formula & symmetry & case & functional & result & observed \\
\hline
η-trimanganese dinitride & - & uniaxially strained by -2.4% along [001] & MS-B86bl & near-Fermi-level density of states (DOS, window half-width ≈ 0.4 eV) 0.431 states/eV per atom; largest single-site spin moment (m$_{max}$) 3.414 Bohr magnetons; ΔE vs. the undeformed cell 8.239 meV/atom; stress along the uniaxial loading direction (positive for tension) -7.705 GPa & unstrained Mn3N2 (I4/mmm): ordered moment 3.4 μB (for Mn, 11 K, neutron powder diffraction) \\
In$_{2}$Al$_{2}$N$_{3}$As & #6 & - & PBEsol & near-Fermi-level density of states (DOS, window half-width ≈ 0.4 eV) 0.141 states/eV per atom; max. Γ phonon freq. (computed cell) 621.8 cm-1 & - \\
Sn5PbC4Ge2 & P1 & - & rev-vdW-DF2 & near-Fermi-level density of states (DOS, window half-width ≈ 0.4 eV) 0.107 states/eV per atom & - \\
Ca$_{2}$HfZrSb$_{4}$ & #10 & - & MS-PBEl & near-Fermi-level density of states (DOS, window half-width ≈ 0.4 eV) 0.259 states/eV per atom & - \\
face-centered cubic yttrium & - & - & PBEsol & near-Fermi-level density of states (DOS, window half-width ≈ 0.4 eV) 1.541 states/eV per atom; modulus of rigidity (Hill average) 24.46 GPa; VRH Young's modulus 61.38 GPa; C$_{11}$ 61.20 GPa; C$_{12}$ 31.99 GPa; C$_{44}$ 34.54 GPa & Y (P63/mmc): shear modulus 26 GPa (298 K); Y (α, P63/mmc): Young's modulus 66.3 GPa \\
Fe2CoNiPd4P4 & I-42m & +4.5% shear strain between [100] and [001] & WC & near-Fermi-level density of states (DOS, window half-width ≈ 0.4 eV) 0.389 states/eV per atom & - \\
CaIn$_{2}$Ge$_{2}$ & #12 & - & r2SCAN & near-Fermi-level density of states (DOS, window half-width ≈ 0.4 eV) 0.118 states/eV per atom & - \\
HfZrCo$_{2}$Cd & #5 & - & PBEsol & near-Fermi-level density of states (DOS, window half-width ≈ 0.4 eV) 0.898 states/eV per atom; max. Γ phonon freq. (computed cell) 259.8 cm-1 & - \\
Si$_{2}$Ge$_{3}$C & #44 & - & revTPSS & near-Fermi-level density of states (DOS, window half-width ≈ 0.4 eV) 0.058 states/eV per atom & - \\
Hf3Nb5Ru4 & I4/mmm & +2% uniaxial strain along [001] & v2-sregTM & near-Fermi-level density of states (DOS, window half-width ≈ 0.4 eV) 0.755 states/eV per atom & - \\
Ta$_{9}$Sn$_{2}$Pb & #12 & (100) plane strained biaxially by -3.6% & vdW-DF-cx & near-Fermi-level density of states (DOS, window half-width ≈ 0.4 eV) 0.918 states/eV per atom & - \\
LaLuScCd$_{3}$ & #139 & - & N12 & near-Fermi-level density of states (DOS, window half-width ≈ 0.4 eV) 1.012 states/eV per atom & - \\
SrLa3Al8 & P3m1 & - & r2SCAN & near-Fermi-level density of states (DOS, window half-width ≈ 0.4 eV) 0.568 states/eV per atom & - \\
L10 IrMn & - & under +5.4% shear between [110] and [001] & HSE06 & near-Fermi-level density of states (DOS, window half-width ≈ 0.4 eV) 0.775 states/eV per atom; largest single-site spin moment (m$_{max}$) 4.173 Bohr magnetons; ΔE vs. the undeformed cell 15.14 meV/atom; shear stress 6.205 GPa & - \\
ScAl$_{3}$B$_{8}$ & #191 & - & SCAN & near-Fermi-level density of states (DOS, window half-width ≈ 0.4 eV) 0.160 states/eV per atom & - \\
Mo6IrPt & Pm-3 & - & vdW-DF-C09 & near-Fermi-level density of states (DOS, window half-width ≈ 0.4 eV) 1.103 states/eV per atom & - \\
ZrTi$_{2}$SnS$_{8}$ & #10 & - & rVV10 & near-Fermi-level density of states (DOS, window half-width ≈ 0.4 eV) 0.165 states/eV per atom; modulus of rigidity (Hill average) 21.99 GPa; VRH Young's modulus 55.59 GPa; ν$_{VRH}$ 0.264 & - \\
Ba$_{2}$SnGe & #5 & - & HSE06 & near-Fermi-level density of states (DOS, window half-width ≈ 0.4 eV) 0.306 states/eV per atom & - \\
B2 cobalt monoaluminide & - & - & PBEsol & near-Fermi-level density of states (DOS, window half-width ≈ 0.4 eV) 0.500 states/eV per atom; max. Γ phonon freq. (computed cell) 397.9 cm-1 & - \\
Ge$_{5}$Pb$_{3}$C$_{6}$ & #8 & - & PBEsol & near-Fermi-level density of states (DOS, window half-width ≈ 0.4 eV) 0.273 states/eV per atom & - \\
cubic Zr2C & Fd-3m & - & optB88-vdW & near-Fermi-level density of states (DOS, window half-width ≈ 0.4 eV) 0.483 states/eV per atom & - \\
Yb$_{3}$LuCo$_{8}$ & #115 & - & HSE06 & near-Fermi-level density of states (DOS, window half-width ≈ 0.4 eV) 0.329 states/eV per atom; electron spin polarization in an energy window around E$_{F}$ -41.31 %; largest single-site spin moment (m$_{max}$) 1.850 Bohr magnetons & - \\
In$_{6}$Sb$_{2}$Se$_{3}$S & #38 & - & PBEsol & near-Fermi-level density of states (DOS, window half-width ≈ 0.4 eV) 0.325 states/eV per atom; max. Γ phonon freq. (computed cell) 204.4 cm-1 & - \\
Ca$_{3}$YPt$_{4}$Cd$_{2}$ & #5 & - & r²SCAN+SOC & near-Fermi-level density of states (DOS, window half-width ≈ 0.4 eV) 0.413 states/eV per atom & - \\